Calculated properties

formula & symmetry & system & measured & method & remark & result \\
\hline
CoNi$_{3}$Al$_{4}$ & Fmmm & - & - & GGA-PBE & - & density of states within about 0.4 eV of the Fermi level 0.528 states/eV per atom; spin polarisation near the Fermi level -6.85 %; largest spin moment on one atom 0.379 μB \\
ZrGe$_{2}$Si$_{3}$N$_{8}$ & R-3m & - & - & PET-OMat-S (machine-learned potential) & - & formation energy -0.61 eV/atom \\
hexagonal CdTe & - & As dopant on a Te site, substituted fraction x = 1/18 & - & PET-MAD-S 1.6 (machine-learned potential) & - & substitution energy 1.19 eV \\
TeSO$_{6}$ & R-3 & - & - & GGA-PBEsol & - & lattice constant a 4.646 Å; lattice constant c 12.22 Å \\
LaIn$_{3}$(111) surface & Pm-3m & t$_{film}$ = 13.9 Å & bulk LaIn3 (Pm-3m): band gap 0 eV (a metal, no gap) & PBE+D3(BJ) & - & computed band gap 0.00 eV \\
Cd$_{2}$Mn$_{3}$Te$_{5}$ & R3m & - & - & GGA-PBE & not the ground state & magnetic moment 1.50 μB/atom \\
Ga$_{2}$Al$_{2}$SbAs$_{3}$ & Amm2 & neutral missing As atom (site 2 of 2), 48-atom cell, chemical potentials of the pure elements & - & SevenNet-l3i5 (machine-learned potential) & - & formation energy 2.97 eV \\
SbBN$_{2}$ & P-3m1 & - & - & rev-vdW-DF2 & - & lattice constant a 2.861 Å; lattice constant c 15.85 Å \\
FeCo5 & P-6m2 & (11-20) surface, 7.4 Å film & - & r²SCAN & - & density of states within about 0.2 eV of the Fermi level 0.719 states/eV per atom; spin polarisation near the Fermi level -64.43 %; largest spin moment on one atom 3.064 μB \\
Sc$_{2}$GaAlN$_{4}$ & P3m1 & - & - & GGA-PBEsol & - & computed smallest direct gap 2.802 eV \\
LiCaHSiO$_{4}$ & P2$_{1}$ & - & - & GGA-PBEsol & - & volume 10.7 Å³/atom \\
SnGeO$_{4}$ & Pmn2$_{1}$ & - & - & r²SCAN & doubtful: it includes the strain energy of another functional's geometry & formation energy -1.82 eV/atom \\
tetragonal ZrO$_{2}$(100) surface & - & t$_{film}$ = 9.0 Å & - & GGA-PBE & - & ionization potential 4.99 eV \\
HfZr & P-6m2 & - & - & r²SCAN & - & density of states within about 0.2 eV of the Fermi level 0.756 states/eV per atom; mean Fermi velocity 3.715 10⁵ m/s \\
zinc-blende AlAs & F-43m & (110) surface, 22.3 Å film & - & PBEsol+D3(BJ)-ATM & - & surface energy 1.06 J/m2 \\
RbAsF6 & R-3 & (11-20) surface, 7.8 Å film & - & PET-MAD-S 1.6+D3(BJ) (machine-learned potential) & - & surface energy 0.20 J/m2 \\